[MACE-MPA-0 (machine-learned potential)] Sn3Ge4C3 [Cm]: G_VRH = 23.49 GPa, polycrystalline Young's modulus (Hill) = 63.46 GPa, max. Γ phonon freq. (computed cell) = 521.3 cm-1, VRH Poisson's ratio = 0.351, polycrystalline longitudinal sound velocity = 4.052 km s⁻¹, vt (polycrystal) = 1.942 km s⁻¹
[MACE-MPA-0 (machine-learned potential)] Sc6AlFeO2 [Fm-3m, no. 225]: G_VRH = 48.79 GPa, polycrystalline Young's modulus (Hill) = 121.8 GPa, max. Γ phonon freq. (computed cell) = 369.2 cm-1, VRH Poisson's ratio = 0.248, polycrystalline longitudinal sound velocity = 6.258 km s⁻¹, vt (polycrystal) = 3.621 km s⁻¹
[GGA-PBEsol] NaKCd2As2 [P4mm]: G_VRH = 15.30 GPa, polycrystalline Young's modulus (Hill) = 39.24 GPa, elastic constant C11 = 73.08 GPa, elastic constant C12 = 14.53 GPa, elastic constant C13 = 18.20 GPa, elastic constant C33 = 35.68 GPa
[PET-OMat-S (machine-learned potential)] Hf2TiCoV4Ge4 [Amm2, no. 38]: G_VRH = 43.80 GPa, polycrystalline Young's modulus (Hill) = 118.9 GPa, max. Γ phonon freq. (computed cell) = 306.8 cm-1, VRH Poisson's ratio = 0.357, polycrystalline longitudinal sound velocity = 4.823 km s⁻¹, vt (polycrystal) = 2.276 km s⁻¹
[PET-MAD-S 1.6 (machine-learned potential)] RbK3Ag4Se4 [I4mm]: G_VRH = 13.99 GPa, polycrystalline Young's modulus (Hill) = 36.10 GPa, max. Γ phonon freq. (computed cell) = 142.8 cm-1, excess enthalpy over a mechanical mixture of P4/nmm KAgSe and P4/nmm RbAgSe = 2.590 meV/atom, VRH Poisson's ratio = 0.290, polycrystalline longitudinal sound velocity = 3.105 km s⁻¹
[GGA-PBEsol] NiTa2O6 [C2/m]: G_VRH = 46.42 GPa, polycrystalline Young's modulus (Hill) = 123.9 GPa, maximum atom-resolved spin moment = 1.569 μB, VRH Poisson's ratio = 0.335, polycrystalline longitudinal sound velocity = 4.822 km s⁻¹, vt (polycrystal) = 2.404 km s⁻¹ [experimental value: NiTa2O6 (P42/mnm): ordered moment 1.93 μB (for Ni, at 2 K, by neutron diffraction, on a powder)]
[PET-OMAD-S (machine-learned potential)] Al4NAs2Bi [I-4, no. 82]: G_VRH = 36.14 GPa, polycrystalline Young's modulus (Hill) = 93.83 GPa, elastic constant C11 = 112.1 GPa, elastic constant C12 = 61.47 GPa, elastic constant C13 = 60.94 GPa, elastic constant C33 = 107.2 GPa
[EAM (force field)] NiCuAl2 [P3m1, no. 156] (remark: doubtful: it relaxed to a cell whose proportions differ from the given one's by over 8%): G_VRH = 28.99 GPa, polycrystalline Young's modulus (Hill) = 77.49 GPa, elastic constant C11 = 112.2 GPa, elastic constant C12 = 65.11 GPa, elastic constant C13 = 54.20 GPa, elastic constant C33 = 140.9 GPa